| crystal | space group | system | lab value | theory | remark | calculated energy band gap [eV] |
|---|---|---|---|---|---|---|
| marcasite-type OsP2 | Pnnm | - | optical gap = 1.2 eV (at 300 K, by optical reflectance, on a polycrystal) | LAK | - | 0.98 |
| trigonal TiSiC2 | P3m1 | at 3 GPa | - | WC | - | 1.02 |
| orthorhombic Zr2MgAl | Pmmm | - | - | HSE06 hybrid DFT | - | 0.00 |
| tetragonal NbAu3 | P4/nmm | lattice parameters set to VAu3 values | - | HSE06 hybrid DFT | - | 0.00 |
| TiAgF6 | P-1 | - | - | PBEsol+SOC | - | 0.17 |
| hexagonal SrP | P-62m | - | - | r2SCAN meta-GGA | - | 0.75 |
| monoclinic BaCaNi | P2_1/m | - | - | HISS | - | 0.00 |
| monoclinic InAl3Ga3P4Sb3 | Cm | under biaxial strain of +1.5% in the (001) plane | - | DSH | - | 0.97 |
| tetragonal AgCd2AlTe4 | I-42m | at 4.5 GPa | - | r2SCAN meta-GGA | - | 1.71 |
| tetragonal InMnP | P4/nmm | - | - | r2SCAN meta-GGA | - | 0.00 |
| Fe2Mn3Ni | C2/m | - | - | SOGGA11 | not the ground state; doubtful | 0.00 |
| monoclinic BaMgTeSe | Pm | - | - | DFT (PBEsol) | - | 1.48 |
| tetragonal BaPdZn2Si | I4mm | - | - | HISS | - | 0.00 |
| rhombohedral La3C | R-3m | lattice parameters set to Y3C values | - | HSE06 hybrid DFT | - | 0.00 |
| tetragonal ordered Hf0.5Ti0.5N | I4_1/amd | lattice parameters set to HfZrN2 values | - | SOGGA | - | 0.00 |
| Mg3Zn3SnO8 | C2/m | on the lattice of Mg3Zn3GeO8 | - | DD-RSH-CAM | - | 5.76 |